Simulation summary

- Sr2SeF2 (I4/mmm): DFT (PBEsol) volume 20.2 Å³/atom
- Ag3SiF7 (Cm), +1.5% biaxial strain in the (100) plane: DFT (PBEsol) volume 13.9 Å³/atom
- CdHfN2 (R-3m): SCAN+rVV10 volume 12.5 Å³/atom
- Ti2Mo2Ru (I4/mmm): rMS-RPBEl volume 15.2 Å³/atom
- ordered Ge0.25Si0.75 (I-42d): LC-ωPBE volume 20.0 Å³/atom
- NbScS4 (P2/c): DFT (PBEsol) volume 19.4 Å³/atom
- beta-ruthenium tetraphosphide: r2SCAN meta-GGA volume 15.6 Å³/atom; vs observed: volume 15.44 Å³/atom (diffraction)
- rock-salt cadmium sulfide, +1% equibiaxial strain in (110): rVV10 volume 21.3 Å³/atom; vs observed: unstrained CdS (F-43m): volume 24.81 Å³/atom (diffraction)
- NbAg3S3Se (R3m): DFT-LDA volume 25.3 Å³/atom
- HgCaO2 (P6_3/mmc): DFT-LDA volume 16.3 Å³/atom
- Ga4Mo3VHf4 (I-42m): r2SCAN meta-GGA volume 17.2 Å³/atom
- SnAg2MgTe4 (I-42m): SevenNet-l3i5 (machine-learned potential) volume 34.5 Å³/atom
- chlorotrifluoromethane (Cmc2_1), pressure: 8 GPa: HSE06+D3 volume 11.8 Å³/atom
- Sr3Ba3AsP2Br3 (Cm): r2SCAN+D3(BJ)-ATM volume 34.6 Å³/atom
- VTaHfSi6 (P2): HSE06 hybrid DFT volume 14.3 Å³/atom
- ordered SrSe0.25Te0.75 (Cmmm): SevenNet-l3i5 (machine-learned potential) volume 36.3 Å³/atom
- gamma′-Ni3Al (Pm-3m), +2% uniaxial strain along [001]: optB86b-vdW volume 11.2 Å³/atom
- sodium telluride (P4/nmm): HSE06 hybrid DFT volume 29.9 Å³/atom; vs observed: Na2Te (Fm-3m): volume 32.42 Å³/atom (diffraction)
- Al4NP3 (Amm2), pressure: 8 GPa: MACE-MPA-0 (machine-learned potential) volume 16.5 Å³/atom
- YMnFeGe2 (I-4m2): r2SCAN meta-GGA volume 17.3 Å³/atom
- AlPd2Nb (P4/mmm): DFT (PBEsol) volume 14.8 Å³/atom
- ordered Cd0.5Hg0.5S (P-4m2), pressure: 8 GPa: optB88-vdW volume 23.7 Å³/atom
- Ga2In3AgS4Se4 (P-4): HSE06 hybrid DFT volume 26.1 Å³/atom
- V3PdCu (Fmm2): r2SCAN meta-GGA volume 13.2 Å³/atom